First-principles data

* chalcopyrite AgAlSe₂: r²SCAN+D3 computed band gap 1.84 eV [observed: band gap 2.55 eV]
* orthorhombic PdSe₂: MS2 (remark: without LO-TO splitting) top optical phonon 270 cm⁻¹ [observed: highest zone-centre phonon 271.5 cm⁻¹ (orthorhombic puckered pentagonal layered, 300 K, Raman)]
* Yb2Ti2O7 (Fd-3m): HSE06+D3 elastic constant C33 396 GPa, elastic constant C44 113 GPa, elastic constant C66 113 GPa
* Mn3B4 (Immm): B3LYP net moment 1.13 μB per atom
* spinel CdCr2Se4 (Fd-3m): PBE+U static permittivity 14.2 [observed: static permittivity 10.28 (spinel, 300 K)]
* WCl₆ (R3̄, #148): HSE06, corrected for spin-orbit coupling energy of formation -0.88 eV per atom [observed: formation enthalpy -602.5 kJ/mol (298 K)]
* CsBi4Te6 (C2/m), on the r2SCAN+rVV10 structure: G0W0@HSE06 computed least direct gap 0.83 eV [observed: band gap 0.1 eV (powder, 295 K, infrared diffuse reflectance)]
* Cs₂ZnSn₃Se₈ (P2₁2₁2₁, #19), on the r2SCAN+rVV10 structure: G0W0@r²SCAN computed least direct gap 2.47 eV [observed: band gap 2.12 eV (orthorhombic)]
* KNb3O8 (Cmcm): optB86b-vdW energy of formation -2.78 eV per atom
* cubic CdF₂: r²SCAN0 computed least direct gap 7.06 eV [observed: smallest direct gap 8.4 eV]
* celestine (SrSO4) (Pnma): r2SCAN electronic permittivity 2.68
* NaB₁₅ (Imma, #74): PBE0 computed least direct gap 1.23 eV
* AlB2-type TiB2 (P6/mmm): LAK bulk modulus 263 GPa [observed: bulk modulus 252 GPa (hexagonal, from single-crystal elastic constants)]
* BaZnP₂O₇ (P1̄, #2): r²SCANh volume 13.1 Å³ per atom [observed: volume 13.01 Å³/atom (diffraction)]
* filled skutterudite LaFe₄Sb₁₂: revPBE+D3 spin moment of Fe 0.28 μB
* Eu (Im3̄m, #229): revPBE spin moment of Eu 7.13 μB [observed: Eu (bcc, Im-3m): ordered moment 5.9 μB (for Eu, helicoidal structure)]